Simulation summary

* Ba3GeS5 (Pnma): revPBE+D3 V/N 27.0 Å³/atom [lab value: volume = 27.49 Å³/atom (296 K, diffraction)]